Calculated properties

At the PBE0 level, SnCdCa₂ (Fm-3m, no. 225) shows a calculated band gap of 0.00 eV.
According to PBEsol, ZnPdCo₂Sc₄ (R-3m, no. 166) (FM) has a volume of 16.1 Å³/atom.
At the PBEsol level, Zr₂SiC (P6₃/mmc, no. 194) (+0.5% (0001) biaxial strain) shows a density of states within about 0.2 eV of the Fermi level of 0.354 states/eV per atom, an energy relative to the unstrained cell of 0.705 meV/atom and a mean in-plane stress, positive in tension of 1.437 GPa.
At the r2SCAN level, Al₂LaBaO₆ (P4/mmm, no. 123) shows a calculated band gap of 0.00 eV.
According to r2SCAN, Al₄NP₂As (P3m1, no. 156) (fixed Ga₄NP₂As cell) (remark: doubtful: the gap is so narrow that the bands may be crossed or inverted) has a calculated smallest direct gap of 0.145 eV.
At the HSE06 level, Pt₂Fe₂Zr₄SbAs₃ (C2, no. 5) shows a calculated band gap of 1.49 eV.
According to PBEsol, AlRh₂W (P4/mmm, no. 123) (-2% (100) biaxial strain) has a density of states within about 0.2 eV of the Fermi level of 0.295 states/eV per atom, a mean Fermi velocity of 6.230 10⁵ m/s, an energy relative to the unstrained cell of 19.05 meV/atom and a mean in-plane stress, positive in tension of -11.33 GPa.
According to r2SCAN+rVV10, InPd₄ (Imma, no. 74) has a formation energy of -0.35 eV/atom.
According to r2SCAN, NiRhCr₅V (Pmm2, no. 25) (remark: doubtful) has a volume of 12.1 Å³/atom.
At the PBEsol level, AlGaNSb (P3m1, no. 156) shows a density of states within about 0.2 eV of the Fermi level of 0.231 states/eV per atom.
At the PBEsol+SOC level, EuGe₃ (P6₃/mmc, no. 194) shows a density of states within about 0.2 eV of the Fermi level of 0.635 states/eV per atom, a largest spin moment on one atom of 6.423 μB and a largest orbital moment on one atom, in size of 0.311 μB.
Experiment gives C20H24N4O10 (P-1) a volume of 9.40 Å³/atom (90 K, diffraction). According to r2SCAN+D3(BJ), C₂₀H₂₄N₄O₁₀ (P-1, no. 2) (remark: doubtful: the cell isn't fully relaxed) has a volume of 9.0 Å³/atom.
At the r2SCAN level, B19 RhMo (+1.2% [100] uniaxial strain) shows a lattice constant a of 4.461 Å, a lattice constant b of 2.731 Å, a lattice constant c of 4.798 Å, a density of 11.30 g/cm³, a mean distance to the nearest neighbour of 2.719 Å and a shortest distance from Mo to its first shell of neighbours of 2.719 Å.
According to HSE06, D022 Al₃V (ε_biax = +2% in the (110) plane, all other strains zero) has a density of states within about 0.2 eV of the Fermi level of 0.119 states/eV per atom, an energy relative to the unstrained cell of 11.88 meV/atom and a mean in-plane stress, positive in tension of 6.370 GPa.
According to vdW-DF3-opt1, ZnPd₃Sc₂Si₄ (P-4m2, no. 115) has a formation energy of -0.71 eV/atom.
According to r2SCAN, Pt₂Co₂Hf₃Si₅ (Pmm2, no. 25) has a formation energy of -0.72 eV/atom.